Si (Ia-3), (001) surface, 10.0 Å film, hydrogen-capped / HSE03 / calculated smallest direct gap: 0.881 eV; vs measured: bulk Si (Ia-3): band gap 0.03 eV (far-infrared transmission)